Calculated properties

1. TlNb6Se8 [P-3]: r2SCAN ħω_p (r²SCAN) 2.22 eV, electrical resistivity of a square nanowire 8 nm wide at room temperature (r2SCAN) 95.2 micro-ohm cm, electrical resistivity due to phonon scattering at 77 K, calculated with Ziman's formula and the r2SCAN functional 56.82 micro-ohm cm, τ_Drude(300 K) 3.7 fs, r2SCAN phonon-limited TCR at room temperature 0.345 % per K, ratio of the largest to the smallest principal resistivity calculated with r2SCAN 63.97
2. protoenstatite (MgSiO3): r2SCAN0 calculated lowest direct bandgap 7.93 eV, ρ 3.15 g/cm3, formation energy with respect to competing phases 6 meV per atom [expt.: density = 3.1 g/cm³ (protoenstatite, theoretical (X-ray) density); MgSiO3 (enstatite, Pbca): band gap = 8.8 eV (300 K, normal-incidence specular reflectance)]
3. monoclinic Co3Pd8 [C2/m]: phonons alone in PBEsol, with the spins held in order, at 300 K electronic mean free path ℓ (300 K, phonon scattering only) 42.6 nm, resistivity due to electron-phonon scattering at room temperature 5.23 micro-ohm cm
4. monoclinic Mn3Sn(PO4)4 [Pm]: r2SCAN offset of the first spectral maximum above the first inflection 0.8 eV
5. wurtzite-stannite Ag2HgSnS4(230) surface: r2SCAN+rVV10 surface energy γ 0.39 J/m2
6. alpha-BiAsO4: HSE06 volume per atom 13.7 A^3/atom [expt.: volume = 13.35 Å³/atom (diffraction)]
7. E-phase TiNiSi(112) surface, no spin: r2SCAN surface energy γ 2.37 J/m2
8. La8Ge5Te [I-4]: r2SCAN, for the best-conducting or the mean polarisation (remark: above a zero of ε1 at 0.58 eV that is too damped to count) energy of the first plasmon for the polarisation of highest conductivity or averaged over polarisations 13.35 eV